Computed values

| formula | symmetry | system | method | remark | result | observed |
|---|---|---|---|---|---|---|
| Mg2YCu9 | R-3m | - | PET-OMat-S (machine-learned potential) | - | formation energy -0.18 eV/atom | - |
| ordered Cs0.5K0.5IO3 | Pm | - | SOGGA | - | hole mass (harmonic mean over directions) 0.624 m_e; shear modulus (Hill average) 15.57 GPa; Young's modulus (Hill average) 38.86 GPa; highest zone-centre vibration of the computed cell 767.0 cm⁻¹; Poisson's ratio (Hill average) 0.248; longitudinal speed of sound in a polycrystal 3.114 km/s | - |
| ordered Cs0.2K0.8H | C2/m | (100) surface plane, 11.7 Å thick layer | r²SCAN | - | calculated smallest direct gap 3.146 eV | - |
| Fe2Co2Ni5Au3 | Cm | - | r²SCAN | - | volume 12.7 Å³/atom | - |
| CaPd6Cu6 | C2/m | neutral Cu monovacancy (site 2 of 2), relative to the pure elements, supercell of 26 atoms | GGA-PBEsol | - | formation energy 1.36 eV | - |
| CdInSbSe | R3m | - | r²SCAN | - | volume 32.2 Å³/atom | - |
| MnFe2PdNi2 | P4/mmm | - | SevenNet-0 (machine-learned potential) | without LO-TO splitting | highest zone-center phonon frequency 298 cm-1 | - |
| ZrIn2Al | I4/mmm | Ga-on-Al substitution, substitution level 1/9 | PET-OMat-S (machine-learned potential) | - | substitution energy -0.15 eV | - |
| CsLa2CuSe4 | Cmcm | neutral Cs monovacancy, calculated in a cell of 32 atoms | r²SCAN | - | mean outward shift of the defect site's first shell of neighbours 0.030 Å; largest shift of a host atom 0.154 Å | - |
| CrAl2 | - | film, in (001) orientation,, ~12 Å thick, outermost Al replaced by Mg | HSEsol | - | calculated band gap 0.00 eV | - |
| double perovskite Ba2LiOsO6 | - | - | SCAN | - | density of states within about 0.4 eV of the Fermi level 0.537 states/eV per atom | - |
| MgY2Rh4P3 | C222 | Zr-on-Y substitution, substitution level 1/6 | HSE | - | substitution energy 0.71 eV | - |
| NbMo | P4/nmm | (100) surface, 9.0 Å film | HSEsol | doubtful: it includes the strain energy of another functional's geometry | surface energy 2.98 J/m2 | - |
| ordered In0.875Ga0.125Se | R3m | nanosheet, 1-layer slab | rVV10 | - | electron affinity 4.78 eV | - |
| L12 Au3Cu | - | (311) surface plane, 4.8 Å thick layer | HSE | - | work function 4.96 eV | - |
| RhTeCl | - | neutral antisite Cl on the Te sublattice in a sheet, calculated in a cell of 36 atoms | r²SCAN | doubtful | ionization energy 4.76 eV | - |
| VGe | P2_13 | (001) surface plane, 7.2 Å thick layer | WC | - | density of states within about 0.2 eV of the Fermi level 0.767 states/eV per atom | - |
| Cd2HgS2Te | Imm2 | (100) surface plane, 12.9 Å thick layer | MGGAC | - | calculated smallest direct gap 1.984 eV | - |
| GaAl3BAs5 | Imm2 | (010) surface plane, 7.7 Å thick layer | HSEsol | doubtful: it includes the strain energy of another functional's geometry | surface energy 0.82 J/m2 | - |
| TiVO4 | Pca2_1 | Sb-on-vanadium substitution, substitution level 1/8 | HSE | doubtful: the cells may differ in a second way, such as a distortion that only some of them made, so their differences needn't come from the stated change | lattice constant a 5.138 Å; lattice constant b 5.413 Å; lattice constant c 9.141 Å; change in volume per atom 1.909 % | - |
| Al2BAs3 | I-4m2 | neutral antisite As on the B sublattice, relative to the pure elements, supercell of 30 atoms | HSE | doubtful: it includes the strain energy of another functional's geometry | formation energy 0.07 eV | - |
| Cd4Zn2S5Se | P3m1 | neutral Cd vacancy (site 2 of 4), 36-atom cell, from the pure elements | GGA-PBEsol | - | formation energy 3.61 eV | - |
| LaYCu2S2Te2 | Pc | - | GGA-PBEsol | - | mean electron effective mass 0.33 m_e | - |
| Sn2Ge3Si7 | Cm | Ga-on-Ge substitution (next to 2 Ge and 2 Si), substitution level 1/9 | vdW-DF3-opt2 | doubtful: it includes the strain energy of another functional's geometry | substitution energy 0.15 eV | - |
| ordered PbS0.5Se0.5 | P4/mmm | - | HSE | - | calculated widest gap near the Fermi level 0.781 eV; calculated gap between filled and empty levels 0.781 eV | PbS0.5Se0.5 (alloy, Fm-3m): band gap 0.33 eV (300 K) |
| CsBH4 | F-43m | (001) surface, 14.4 Å film | r²SCAN | - | electron affinity 0.74 eV | - |
| Ra2Sn | Fm-3m | (111) surface plane, 9.8 Å thick layer | SCAN+rVV10 | - | surface energy 0.35 J/m2 | - |
| NiAs-type PtSn | P6_3/mmc | Lu-on-Pt substitution, substitution level 1/16 | HSE | doubtful | substitution energy 1.68 eV | - |
| Hf2S | P6_3/mmc | - | LDA | - | density of states within about 0.4 eV of the Fermi level 0.480 states/eV per atom | - |
| KNa2H3Cl6 | C2/m | - | rSCAN | doubtful: it includes the strain energy of another functional's geometry | formation energy -1.33 eV/atom | - |
| CdTe | Pbca | - | HSE | - | calculated smallest direct gap 1.636 eV | CdTe (F-43m): band gap 1.56 eV (0 K) |
| Hg3SSeTe | Imm2 | - | PET-OMat-S (machine-learned potential) | - | volume 31.4 Å³/atom | - |